DFT results

1. In2Ga2PAs3 (Pm): r²SCAN (remark: doubtful: it includes the strain energy of another functional's geometry) ΔHf -0.41 eV atom⁻¹
2. MnFeCo₂ (No. 10): MEAM (force field) (remark: without LO-TO splitting) highest-frequency Γ mode without LO–TO splitting 290 1/cm
3. InGa₅N₆ (No. 146): GGA-PBE theoretical energy band gap 1.20 eV
4. scheelite zirconium orthogermanate: GW (G0W0 from PBE) theoretical direct band gap 5.920 eV
5. BaPTe₃ (No. 14): revPBE theoretical energy band gap 1.00 eV
6. PbRuO₃ (No. 221), at a pressure of 10 GPa: GGA-PBE atomic volume 12.0 Å³/atom
7. Ga₂NAs (No. 156), cell parameters taken from Ga₂NP: GGA-PBEsol bulk modulus B0 131 GPa
8. ordered Hg₀.₅Zn₀.₅S (No. 156), (0001) biaxial strain, ε = -2.4%: LDA atomic volume 21.1 Å³/atom
9. O3-NaScO₂: GGA-PBEsol mass density 3.569 g cm⁻³, ⟨dNN⟩ 2.201 Å, unit-cell parameter a 3.151 Å, unit cell dimension c 16.23 Å, mean Sc-site bond distance (CN = 6) 2.127 Å; vs measured: a = 3.166, c = 16.27 Å (diffraction)
10. gamma-titanium monoaluminide, (100) biaxial strain, ε = +2.4%: GGA-PBEsol atomic volume 16.3 Å³/atom
11. In4S5Se (C2): PET-OMAD-S (machine-learned potential) (remark: without LO-TO splitting) highest-frequency Γ mode without LO–TO splitting 327 1/cm
12. ReMoSe₄, two-dimensional (2D) nanosheet: GGA-PBE E_vac − EF 4.31 eV
13. ZrCuSn₂ (No. 129): r²SCAN density of electronic states g(E) within roughly 0.2 eV on either side of the Fermi level 0.459 states/eV per atom
14. ReSSe (No. 156): vdW-DF-C09 atomic volume 18.2 Å³/atom
15. La₂RuAlO₆ (No. 148): PET-OMat-S (machine-learned potential) G_VRH 63.30 GPa, E_VRH 170.2 GPa, elastic stiffness coefficient c11 275.6 GPa, elastic stiffness coefficient c12 157.3 GPa, elastic stiffness coefficient c13 131.4 GPa, elastic stiffness coefficient c33 251.9 GPa
16. ordered Hf₀.₅Zr₀.₅GeO₄ (No. 119): PBE+U average electron effective mass 0.50 m_0
17. Mg3ZnO4 (R-3m): GW (G0W0 from PBE) theoretical energy band gap 5.45 eV
18. Ga2Al2PAs3 (P-4m2), +1% biaxial strain in the (001) plane: r2SCAN+D3(BJ)-ATM hole conductivity effective mass (directional harmonic mean) 0.273 m_0
19. Al2NP (P-3m1): r2SCAN+rVV10 theoretical energy band gap 0.00 eV
20. ordered Hf₀.₅Ti₀.₅O₂ (No. 18): LAK (remark: doubtful) average electron effective mass 5.35 m_0
21. SrSc2B2O7 (R32): r²SCAN average electron effective mass 0.62 m_0
22. In₂GeSiO₇ (No. 8), (001) biaxial strain, ε = +2%: HSE06@PBE theoretical direct band gap 4.130 eV
23. HgCdSTe (R3m), +1.5% biaxial strain in the (10-10) plane, other dimensions held: PET-OMAD-S (machine-learned potential) strain energy 4.336 meV/atom, average of the two in-plane principal stresses (tension taken as positive) 1.514 GPa
24. ScGa₂Al₃N₆ (No. 156): MACE-MPA-0 (machine-learned potential) bulk modulus B0 161 GPa